Calculations on substitutional nitrogen on the oxygen site in Sr3ZnPdO6 [R-3c] with r²SCAN with HSE06 band edges yield a number of unpaired electrons per defect of charge +2 of 1, a number of unpaired electrons per defect of charge +1 of 2, a number of unpaired electrons per defect of charge 0 of 1 and a number of unpaired electrons per defect of charge -1 of 0.00.

With r2SCAN, we obtain for BiTaO4 [Pnna] an atomic volume of 13.9 Å^3/atom. Measurements on it find a volume of 13.72 Å³/atom (diffraction).

Calculations on the (001) surface of PrIrP [I41md] (ending in half a plane of Pr over P and, on the other side, ending in half a plane of Pr over Ir) with r2SCAN yield an average surface energy of the two slab faces of 1.67 J m-2 and an azimuthally averaged mean surface stress (tensile > 0) of -0.3 N/m.

Calculations on the (10-11) surface of ScZn2 [P63/mmc] (ending in half a plane of Zn over ScZn) with r2SCAN yield an isotropic surface stress f (tensile positive) of 1.1 N/m.

Calculations on the (0001) facet of omega-phase Zr (half a plane of Zr termination above 2 Zr) with r2SCAN yield a surface formation energy of 2.00 J m-2. Experiment gives Zr (α (hcp), P63/mmc) a mean surface energy of 1.9 J/m².

Calculations on the (110) facet of CsCrP2O7 [P2_1/c] (O termination above CsO and Cs, from the bulk band edges) with HSE06 yield an ionization potential (IP) of 7.02 eV.

With HSE06, we obtain for a complex of substitutional boron on the carbon site and substitutional beryllium on the silicon site in 4H-SiC (remark: B_C–Be_Si(+3) can rearrange into a lower defect; B_C–Be_Si can rearrange into a lower defect; shallow levels aren't counted) a highest stable charge state q_max of 3 e.

With r²SCAN+rVV10 with HSE06 band edges, we obtain for substitutional chromium on the magnesium site in ordered MgTe0.5Se0.5 [Cm] (2a site at (0.23, 0, 0.74)) a zero-phonon line energy E_ZPL for capture of a hole by the defect with charge -1 of 2.09 eV, a Franck–Condon shift for hole capture at charge -1 of 0.28 eV, an average phonon energy for hole capture in charge state -1 of 28 meV, a lower-bound Huang-Rhys factor for capture of a hole by the defect with charge -1 of 10.0, a crossing-point barrier for nonradiative multiphonon hole capture by the center in charge state -1 of 2.93 eV and a photoluminescence peak energy for radiative recombination of a valence-band hole with the defect in charge state -1 of 1.81 eV.

With r2SCAN, we obtain for a dilute Fe solute in ScRh6P4 [P-6] (remark: it replaces Rh; with a chemical potential of -0.95 eV for the replaced atom) a solution energy relative to the elemental solute of -0.15 eV.

Calculations on the (001) facet of Sc3Zr2Co2 [C2/m] (Sc termination above Co) with r2SCAN yield a Co magnetic moment (topmost sites, within atomic spheres) of 0.14 μ_B.

Calculations on substitutional boron on the tin site in Ba3Sn2 [P4_32_12] with HSE06 (remark: further charges may be stable) yield a (1+/0) level relative to the valence band maximum of 0.31 eV, a (1+/0) level's depth below the conduction band minimum of 0.44 eV, a (0/1-) level relative to the valence band maximum of 0.53 eV and a (0/1-) level's depth below the conduction band minimum of 0.23 eV.

With r²SCAN with HSE06 band edges, we obtain for a sulfur vacancy in HoCuS2 [Pnma] (multiplicity 4, Wyckoff letter c, fractional position 0.3, 0.25, 0.26) (remark: further charges may be stable) a zero-phonon line energy E_ZPL for capture of a hole by the defect with charge +1 of 1.40 eV, a Franck–Condon shift for hole capture at charge +1 of 0.72 eV, an average phonon energy for hole capture in charge state +1 of 17 meV, a lower-bound Huang-Rhys factor for capture of a hole by the defect with charge +1 of 41.7, a crossing-point barrier for nonradiative multiphonon hole capture by the center in charge state +1 of 0.16 eV and a photoluminescence peak energy for radiative recombination of a valence-band hole with the defect in charge state +1 of 0.68 eV.

Calculations on the (001) facet of Mg7NiO8 [P4/mmm] (Mg2O2 termination above MgNiO2, from the bulk band edges) with HSE06 yield an electron affinity χ of 0.36 eV.

Calculations on the (0001) facet of Ca2NBr [R-3m] (half a plane of Br termination above Ca, from the bulk band edges) with r2SCAN yield an ionization potential (IP) of 5.75 eV.

With DD-RSH-CAM, we obtain for substitutional hafnium on the aluminum site in Al7BN8 [Cm] (Wyckoff position 4b at (0.34, 0.24, 0.17)) a full width at half maximum of the emission band at room temperature for hole capture at charge 0 of 0.75 eV.

With r²SCAN+rVV10, we obtain for C18H4CuF10N2O4 [P-1] a d_NN(C–H) of 1.08 Å, a d_NN(C–O) of 1.23 Å, a d_NN(C–F) of 1.32 Å, a d_NN(C–N) of 1.33 Å, a shortest C–C bond length of 1.38 Å and a d_NN(Cu–O) of 1.96 Å.